Compound; Symmetry; Functional; Mean atomic volume [A^3/atom]; experimental value
ScMo₂; Fd-3m, no. 227; r2SCAN; 18.1; -
ordered SrHf₀.₂₅Ti₀.₇₅O₃; Cmmm, no. 65; r2SCAN+rVV10; 12.4; -
SrO₂; I4/mmm, no. 139; r2SCAN+rVV10; 13.7; volume 13.76 Å³/atom (diffraction)
Th₃In₂C; P4₁32, no. 213; r2SCAN; 24.9; -
LaSc₄Te₆; Cmcm, no. 63; r2SCAN; 28.3; -
Li2MgGeTe4; I-42m; HSE06; 30.8; -
Mg₂Al₂Te₅; P-3m1, no. 164; r2SCAN+rVV10; 29.9; -
Ba6Y2Fe4O15; P2/c; r2SCAN+U; 16.5; -
TaNi₄Al₃; Im-3m, no. 229; r2SCAN; 12.6; -
MnPd₁₂Bi₃; P4/mmm, no. 123; r2SCAN; 16.6; -
Cu₂CdSiTeS₃; Pmn2₁, no. 31; r2SCAN; 21.1; -
RbSeO₂F; Pnma, no. 62; PBE0; 20.5; -
Er₂Pd₃Ga₅; Cmc2₁, no. 36; r2SCAN; 17.6; -
YCoGa₃Ge; Cmcm, no. 63; r2SCAN; 16.8; -
VSCl; Pmmn, no. 59; r2SCAN; 21.3; -
Ca₂Sc₂Sn₂O; I4/mmm, no. 139; r2SCAN; 23.1; -
LuSn₂; Cmcm, no. 63; r2SCAN; 25.0; -
Cd₃Ti₂O₇; Cmc2₁, no. 36; r2SCAN; 11.7; -
perovskite GdVO₃; -; r2SCAN; 11.5; -
Y2O2(O2); C2/m; HSE06; 12.8; Y2O2(O2) (P21/c): volume 17.16 Å³/atom (diffraction)
ordered Mg₀.₅Zn₀.₅SiP₂; I-4, no. 82; r2SCAN; 19.9; -
half-Heusler MgPdSb; -; r2SCAN; 20.9; -
Sc2Pt3Ga5; Cmc21; r2SCAN; 16.8; -
Na₄ZnP₂; R-3m, no. 166; r2SCAN+rVV10; 24.5; -